Simulation summary

With r²SCAN+rVV10, we obtain for Cu2O(SeO4) (C2/m) a crystal density of 4.80 g/cm3 and an E_coh of 3.88 eV atom⁻¹. With DFT-r2SCAN, we obtain for the Ni-Pt compound Ni2Pt3 (No. 12) a calculated band gap Eg of 0.00 eV. Calculations on MnPdBe (P4/mmm) with DFT-r2SCAN yield a B0 of 136 GPa. With DFT-HSE06, we obtain for potassium thallium silver fluoride (K3TlAg4F16) (No. 89) a calculated band gap Eg of 0.00 eV. With DFT-r2SCAN, we obtain for CaLa2ZrSe6 (C2/m) a magnetic moment per atom of 0.00 μB per atom. With r²SCAN+rVV10, we obtain for GaP3N6 (Pna21) a crystal density of 3.72 g/cm3, a decomposition energy ΔEd (compound minus competing phases) of -68 meV/atom and an E_coh of 4.83 eV atom⁻¹. Calculations on calcium cobalt iron nitride (Ca2CoFe2N3) (No. 15) with DFT-r2SCAN yield a crystal density of 4.47 g/cm3, a decomposition energy ΔEd (compound minus competing phases) of 29 meV/atom and an E_coh of 4.71 eV atom⁻¹. Calculations on K8SrCaW4ReO20(AsO4) (P1) with DFT-r2SCAN yield an average volume per atom of 18.8 Å³ per atom. With revTPSS, we obtain for Pd3Si (Pnma) an average volume per atom of 14.2 Å³ per atom. With DFT-r2SCAN, we obtain for the U-Ir-Zn compound U2IrZn3 (No. 63) an average volume per atom of 19.3 Å³ per atom. With r²SCAN+U, we obtain for Fe6AlTi4O16(AsO4) (No. 5) a max. AM spin splitting of 0.35 eV, an avg. altermagnetic splitting ΔE_avg of 0.140 eV and an E(lowest non-altermagnetic order) − E(lowest altermagnetic order) of 1.4 meV per magnetic atom. With DFT-r2SCAN, we obtain for scandium molybdenum nitride (Sc4MoN4) (No. 129) an enthalpy of formation of -1.92 eV atom⁻¹. With DFT-r2SCAN, we obtain for Sr2AlSbO5 (No. 29) a crystal density of 4.72 g/cm3, a decomposition energy ΔEd (compound minus competing phases) of 37 meV/atom and an E_coh of 5.41 eV atom⁻¹. With r²SCAN+rVV10, we obtain for tin sulfide (SnS6) (No. 2) an enthalpy of formation of -0.20 eV atom⁻¹. Calculations on tungsten iron carbide (W2Fe6C) (No. 65) with DFT-r2SCAN yield a crystal density of 10.96 g/cm3, an E_coh of 5.65 eV atom⁻¹ and a D(EF) of 0.475 per eV per atom. With r²SCAN+U, we obtain for Cr2GeO5 (No. 2) a highest magnetic moment on any atom of 2.41 μ_B, a magnetization of 0.00 T and an energy of the lowest non-ferromagnetic order relative to the ferromagnetic state of -20 meV per magnetic atom. Calculations on vanadium antimonide (VSb) (No. 129) with r²SCAN+rVV10 yield a crystal density of 6.68 g/cm3, an E_coh of 3.66 eV atom⁻¹ and a D(EF) of 0.863 per eV per atom. Calculations on barium silver oxide (Ba2Ag4O3) (No. 63) (spin polarization neglected) with DFT-r2SCAN yield an average volume per atom of 18.1 Å³ per atom. With DFT-r2SCAN, we obtain for BaAg4 (I4/mmm) an enthalpy of formation of -0.15 eV atom⁻¹. With DFT-HSE06, we obtain for strontium phosphide (SrP) (No. 189) a calculated band gap Eg of 1.14 eV. Calculations on the (111) surface of K6OSe2 (Cmce) with DFT-r2SCAN yield an E_surf of 0.26 J/m2. Calculations on wurtzite-derived Zn2PN3 with DFT-HSE06 yield a calculated band gap Eg of 4.17 eV. Measurements on it find an optical gap of 3.7 eV (at an unstated temperature, by diffuse reflectance spectroscopy, on a powder). Calculations on aluminum hafnium selenide (Al2HfSe5) (No. 164) with r²SCAN+rVV10 yield a magnetic moment per atom of 0.00 μB per atom. With DFT-r2SCAN, we obtain for the (111) surface of V6InGa (Pm-3) a workfunction of 3.94 eV.